DFT results

crystal & symmetry & system & functional & remark & result & experimental value \\
\hline
(11$\bar{2}$0)-oriented In$_{2}$AlP$_{2}$As surface & P3m1 & film thickness 8.2 Å & SCAN & - & calculated VBM–CBM gap 1.5 eV & - \\
PdAs$_{2}$ (palladium diarsenide) & Pa$\bar{3}$ & - & GGA-PBE & - & cell volume per atom 19 Å³/atom & volume = 17.81 Å³/atom (diffraction) \\
GaS (gallium(II) sulfide) & P$\bar{6}$m2 & - & PBE+D3(BJ) & - & a-axis lattice constant 3.588 Å; c lattice constant 15.34 Å; ρ 3.951 g/cm3; average nearest-neighbour interatomic distance 2.340 Å; average spacing between adjacent layers 7.672 Å & GaS (hexagonal, P63/mmc): density = 3.75 g/cm³ \\
chloromagnesite (magnesium chloride) & - & two-dimensional (2D) nanosheet, 3-layer slab & r2SCAN+D3(BJ) & - & reciprocal of the direction-averaged inverse hole effective mass 5.829 mₑ & - \\
2H-tungsten ditelluride & - & - & rev-vdW-DF2 & - & calculated VBM–CBM gap 0.7 eV & WTe2 (1T' monolayer, Pmn21): band gap = 0.06 eV (monolayer, film, ARPES) \\
(11$\bar{2}$0)-oriented ordered GaP$_{0.2}$As$_{0.8}$ surface & R3m & film thickness 4.0 Å & GGA-PBEsol & - & average nearest-neighbour interatomic distance 2.367 Å; distance between the top and bottom atomic planes of the slab 2.554 Å; shortest interatomic contact 2.286 Å & - \\
L11 PtAg & - & Li at the Ag position, 6.25% Li-doped & vdW-DF2 & - & D(E) averaged from about 0.4 eV below to about 0.4 eV above E$_{F}$ 0.466 states/eV per atom & - \\
HfSiO$_{4}$ (hafnium silicate) & Pmn2$_{1}$ & (100) slab, film thickness 6.0 Å & GGA-PBEsol & - & electron affinity (EA) 3.2 eV & - \\
MgZnGa$_{4}$O$_{8}$ & F$\bar{4}$3m & neutral antisite Zn on the Ga sublattice, 28-atom cell, μ$_{i}$ = μ$_{i}$(pure element) & PBE+D3 & doubtful: it includes the strain energy of another functional's geometry & formation enthalpy 3.1 eV & - \\
(010)-oriented diaspore-type HGaO$_{2}$ surface & - & film thickness 4.5 Å & GGA-PBEsol & - & distance between the top and bottom atomic planes of the slab 5.312 Å; shortest interatomic contact 0.996 Å & - \\
YIn$_{2}$AlO$_{6}$ & R3 & neutral antisite In on the Y sublattice, 40-site supercell & HSE06@PBE & - & calculated widest gap in the density of states around E$_{F}$ 3.904 eV; calculated E$_{LUMO}$ − E$_{HOMO}$ 3.904 eV & - \\
CdInAlO$_{4}$ & Imma & Cu at the Cd position, 1 of 4 replaced & vdW-DF2 & - & total spin magnetic moment of the cell 1 μB; largest on-site spin moment 0.554 μB & - \\
(010)-oriented TiNbAl$_{6}$ surface & C2/m & film thickness 7.7 Å & GGA-PBE & - & average nearest-neighbour interatomic distance 2.698 Å; distance between the top and bottom atomic planes of the slab 5.832 Å; shortest interatomic contact 2.668 Å & - \\
Cs2SnBr3Cl3 & Fmm2 & - & GGA-PBEsol & - & total (electronic + ionic) dielectric constant 7 & - \\
zinc-blende gallium phosphide & F$\bar{4}$3m & Ge at the Ga position, 1 of 16 replaced & rSCAN & doubtful: it includes the strain energy of another functional's geometry & substitution energy E$_{sub}$ 2.0 eV & - \\
Ti2CN & R-3m & (11-20) surface, 6.1 Å film & GGA-PBE & - & calculated VBM–CBM gap 0.0 eV & - \\